DFT results

DFT-r2SCAN predicts that rhombohedral In$_{7}$P$_{6}$As (space group R3m, no. 160) has an energy of formation of -0.37 eV/atom. SevenNet-l3i5+D3(BJ) (machine-learned potential) predicts that triclinic ordered In$_{0.5}$Al$_{0.5}$As$_{0.625}$P$_{0.125}$Sb$_{0.25}$ (space group P1, no. 1) has an energy of formation of -0.25 eV/atom. DFT-PBEsol gives monoclinic BeZnS$_{2}$ (space group Cm, no. 8) an energy of formation of -0.95 eV/atom. DFT-PBEsol predicts that cubic NiAlP (space group F$\bar{4}$3m, no. 216) has an energy of formation of -0.58 eV/atom. PET-OMat-S (machine-learned potential) gives rhombohedral Ga$_{4}$BiSb$_{3}$S$_{8}$ (space group R$\bar{3}$m, no. 166) an energy of formation of -0.26 eV/atom. DFT-PBEsol predicts that rhombohedral MgNiO$_{3}$ (space group R$\bar{3}$, no. 148) has an energy of formation of -1.57 eV/atom. DFT-PBEsol gives trigonal InAlNSb (space group P3m1, no. 156) an energy of formation of -0.01 eV/atom. PET-OMat-S (machine-learned potential) predicts that orthorhombic ZrSnSe$_{4}$ (space group Pmn2$_{1}$, no. 31) (remark: doubtful: it includes the strain energy of another functional's geometry) has an energy of formation of -0.78 eV/atom. DFT-PBEsol predicts that Y2IrSi (space group Amm2) has an energy of formation of -0.87 eV/atom. DFT-HSE06 predicts that tetragonal Sc$_{5}$RhGa$_{4}$ (space group P4/mmm, no. 123) (remark: doubtful: it includes the strain energy of another functional's geometry) has an energy of formation of -0.76 eV/atom. MACE-MPA-0 (machine-learned potential) gives monoclinic CrP$_{4}$ (space group C2/c, no. 15) an energy of formation of -0.28 eV/atom. DFT (LDA) predicts that W6Mo (space group Fmmm) (remark: doubtful: it includes the strain energy of another functional's geometry) has an energy of formation of 0.02 eV/atom. r²SCAN+SOC gives monoclinic BiIn$_{3}$S$_{6}$ (space group P2$_{1}$/m, no. 11) (remark: doubtful: it includes the strain energy of another functional's geometry) an energy of formation of -0.64 eV/atom. DFT-PBEsol predicts that tetragonal Y$_{2}$VAsO$_{8}$ (space group I$\bar{4}$m2, no. 119) has an energy of formation of -2.78 eV/atom. DFT (LDA) predicts that monoclinic MgY$_{2}$Zn$_{2}$Cd$_{2}$ (space group C2/m, no. 12) (remark: doubtful: it includes the strain energy of another functional's geometry) has an energy of formation of -0.32 eV/atom. DFT-HSE06 gives trirutile-type Li$_{2}$GeF$_{6}$ an energy of formation of -2.86 eV/atom. r²SCAN+rVV10 gives a sheet of PbZnSe2 (space group P63mc) (1 layer) an energy of formation of -0.44 eV/atom. DFT-PBEsol predicts that WMo2Cr (space group P4mm) has an energy of formation of 0.05 eV/atom. mBEEF gives rhombohedral Hf$_{4}$Ti$_{4}$C$_{5}$ (space group R3m, no. 160) an energy of formation of -0.81 eV/atom. PET-OMAD-S (machine-learned potential) predicts that monoclinic Pd$_{8}$SbSe$_{2}$ (space group C2/m, no. 12) has an energy of formation of -0.29 eV/atom. MACE-MPA-0 (machine-learned potential) predicts that tetragonal V$_{2}$Co$_{2}$Zn (space group P4/mbm, no. 127) has an energy of formation of -0.09 eV/atom. r²SCAN+rVV10 predicts that orthorhombic La$_{2}$PtPd$_{2}$ (space group Immm, no. 71) has an energy of formation of -0.93 eV/atom. PET-MAD-S 1.6 (machine-learned potential) gives orthorhombic TaNbMoP$_{3}$ (space group Amm2, no. 38) an energy of formation of -0.92 eV/atom. DFT-HSE06 gives orthorhombic ordered Cs$_{0.25}$Rb$_{0.75}$AuO (space group Imm2, no. 44) an energy of formation of -0.80 eV/atom. DFT-PBEsol gives tetragonal Cr$_{2}$Pd$_{5}$Pt (space group I4/mmm, no. 139) (remark: not the ground state) an energy of formation of -0.09 eV/atom. DFT-HSE06 predicts that monoclinic Rb$_{2}$CdZn$_{2}$O$_{4}$ (space group C2/m, no. 12) has an energy of formation of -1.28 eV/atom. DFT-PBEsol gives Au3InSbBi (space group P21/m) an energy of formation of -0.07 eV/atom. PET-OMat-S (machine-learned potential) gives tetragonal La$_{5}$PtZn$_{4}$ (space group P4/mmm, no. 123) an energy of formation of -0.48 eV/atom. PET-OMat-S (machine-learned potential) gives monoclinic Hf$_{2}$NiGeSi (space group C2/m, no. 12) an energy of formation of -0.79 eV/atom. MACE-MPA-0 (machine-learned potential) gives monoclinic Zr$_{6}$N$_{5}$O (space group C2/m, no. 12) an energy of formation of -1.88 eV/atom. DFT-PBEsol gives monoclinic ordered In$_{0.5}$Ga$_{0.5}$AlO$_{3}$ (space group C2/c, no. 15) an energy of formation of -2.34 eV/atom. rVV10 gives monoclinic AgNCO (space group P2$_{1}$/m, no. 11) an energy of formation of -0.33 eV/atom. In experiments on it, the formation enthalpy is -95.4 kJ/mol (compiled standard thermodynamic table).